{"formula": "orthorhombic VKO3", "sg": "Pbcm", "xc": "PBE0", "lattice constant a [angstrom]": 5.295, "unit-cell edge length b [angstrom]": 10.817, "c [angstrom]": 5.677, "measured": "a = 5.176, b = 10.794, c = 5.68 Å (diffraction, on the paper's own axes)"}
{"formula": "TiNiSb", "sg": "F-43m", "xc": "DFT (PBE)", "lattice constant a [angstrom]": 5.952, "measured": "a = 5.872 Å (diffraction)"}